{"compound": "YBi2O4I", "space_group": "P4/mmm", "method": "HSE", "computed lowest direct bandgap [eV]": 2.81}
{"compound": "B2 MnZn", "system": "double counting: fixed, kelvin: 600", "method": "PBEsol+DMFT at 600 K with a fixed double counting, paramagnetic", "Eg (DMFT, paramagnetic) [eV]": 0.0, "largest long-lived local moment along one axis in paramagnetic DMFT [Bohr magnetons]": 3.2, "largest equal-time local moment ⟨m_z²⟩^(1/2) from dynamical mean-field theory (DMFT) [Bohr magnetons]": 3.39}
{"compound": "CaFe2ZrO6", "space_group": "C2/c", "method": "r²SCAN", "crystallographic density Dx [g cm⁻³]": 4.33, "cohesive energy Ec [eV atom⁻¹]": 6.03}
{"compound": "TlBa2TaO6", "space_group": "Fm-3m", "method": "GGA-PBE", "volume [Å³/atom]": 15.4}
{"compound": "TeO2", "space_group": "Pca21", "measured": "TeO2 (P41212): volume 14.66 Å³/atom (diffraction)", "method": "HSE", "volume [Å³/atom]": 16.1}
{"compound": "Li5Fe3O8", "space_group": "P2/m", "method": "PBE+U", "heat of formation [eV atom⁻¹]": -1.86}
{"compound": "AgZn2InS4", "space_group": "I-4", "method": "r²SCANh", "volume [Å³/atom]": 21.8}
{"compound": "MnF4", "space_group": "P-421m", "method": "r²SCAN+U", "largest local moment [Bohr magnetons]": 2.35, "saturation magnetisation μ_0M_s [T]": 0.00, "energy advantage of parallel spin alignment over the best alternative arrangement [meV per magnetic atom]": -3.7}
{"compound": "LiCaVO4", "space_group": "Cmcm", "method": "r²SCAN", "heat of formation [eV atom⁻¹]": -2.88}
{"compound": "MnSnO4", "space_group": "P2/c", "method": "r²SCAN+U", "crystallographic density Dx [g cm⁻³]": 6.28}
{"compound": "YbZnSn", "space_group": "P6_3mc", "method": "r²SCAN", "modulus of rigidity [GPa]": 42.8, "Young's modulus (Y) [GPa]": 103}
{"compound": "Ba4PdH2F6", "space_group": "I4/mmm", "method": "r²SCAN", "volume [Å³/atom]": 19.2}
{"compound": "Na2LiAs", "space_group": "P63/mmc", "method": "r²SCAN+rVV10", "crystallographic density Dx [g cm⁻³]": 2.50, "ΔE vs. competing phases [meV per atom]": -4, "cohesive energy Ec [eV atom⁻¹]": 2.38}
{"compound": "Fe9NbO16", "space_group": "Pc", "method": "r²SCAN+U", "volume [Å³/atom]": 10.4}
{"compound": "Hf3TeSe2S3", "space_group": "Cm", "method": "HSE", "computed lowest direct bandgap [eV]": 1.78}
{"compound": "BPH3F5", "space_group": "Cm", "method": "r²SCAN+D4", "crystallographic density Dx [g cm⁻³]": 2.18, "ΔE vs. competing phases [meV per atom]": -35}
{"compound": "IrSBr", "space_group": "R-3", "method": "HSE", "computed lowest direct bandgap [eV]": 2.23}
{"compound": "Mn2Cr4TeSe7", "space_group": "R3m", "method": "r²SCAN", "largest local moment [Bohr magnetons]": 4.27, "saturation magnetisation μ_0M_s [T]": 0.82, "energy advantage of parallel spin alignment over the best alternative arrangement [meV per magnetic atom]": 8}
{"compound": "Ba5PHF8", "space_group": "P4mm", "method": "HSE", "computed lowest direct bandgap [eV]": 2.78}
{"compound": "La2CuGaO6", "space_group": "P21/c", "method": "r²SCAN", "largest local moment [Bohr magnetons]": 0.99, "saturation magnetisation μ_0M_s [T]": 0.00, "energy advantage of parallel spin alignment over the best alternative arrangement [meV per magnetic atom]": -43}
{"compound": "Sc2MnFeSi2", "space_group": "Pmc2_1", "system": "transition: Néel", "method": "r²SCAN linear response, mean field", "linear-response MFA antiferromagnetic transition temperature T_N [K]": 790}
{"compound": "AgMnF4", "space_group": "P-1", "method": "r²SCAN+U", "crystallographic density Dx [g cm⁻³]": 4.63, "ΔE vs. competing phases [meV per atom]": 31}
{"compound": "CuMo2O7", "space_group": "P2_1", "method": "r²SCAN", "heat of formation [eV atom⁻¹]": -1.72}
{"compound": "KLa2NbO6", "space_group": "C2/m", "method": "HSE", "computed lowest direct bandgap [eV]": 5.31, "crystallographic density Dx [g cm⁻³]": 5.33, "ΔE vs. competing phases [meV per atom]": -27}
{"compound": "defect chalcopyrite mercury indium selenide", "measured": "volume 28.00 Å³/atom (diffraction)", "method": "r²SCAN+rVV10", "volume [Å³/atom]": 28.6}
{"compound": "strontium hafnate", "space_group": "R-3", "method": "PBE0", "magnetization M [μB per atom]": 0.00}
{"compound": "MnMo2O7", "space_group": "R-3", "system": "transition: Néel", "method": "r²SCAN fit to orders", "Curie-Weiss temperature from energy mapping [K]": -59}
{"compound": "tantalum dioxide", "space_group": "P2_1/c", "system": "compare: mixture", "measured": "TaO2 (I41/a): volume 11.31 Å³/atom (diffraction)", "method": "GGA-PBE", "equilibrium volume V0 (GGA-PBE) [Å³/atom]": 11.88, "energy of formation calculated with the PBE functional [eV atom⁻¹]": -2.589}
{"compound": "SrIn2P2", "space_group": "P63/mmc", "measured": "volume 25.86 Å³/atom (90 K, diffraction)", "method": "r²SCAN", "volume [Å³/atom]": 26.4}
{"compound": "Mo3As2O12", "space_group": "P31m", "method": "GGA-PBE", "heat of formation [eV atom⁻¹]": -1.70}
{"compound": "FeRe2O8", "space_group": "C2/m", "method": "r²SCAN+U+rVV10", "crystallographic density Dx [g cm⁻³]": 5.82, "ΔE vs. competing phases [meV per atom]": -26}
{"compound": "Ta4W2OsSi2", "space_group": "I4/mcm", "system": "NM calculation", "method": "GGA-PBE", "crystallographic density Dx [g cm⁻³]": 15.15, "cohesive energy Ec [eV atom⁻¹]": 7.72, "electronic density of states at the Fermi level N(EF) [per eV per atom]": 0.55}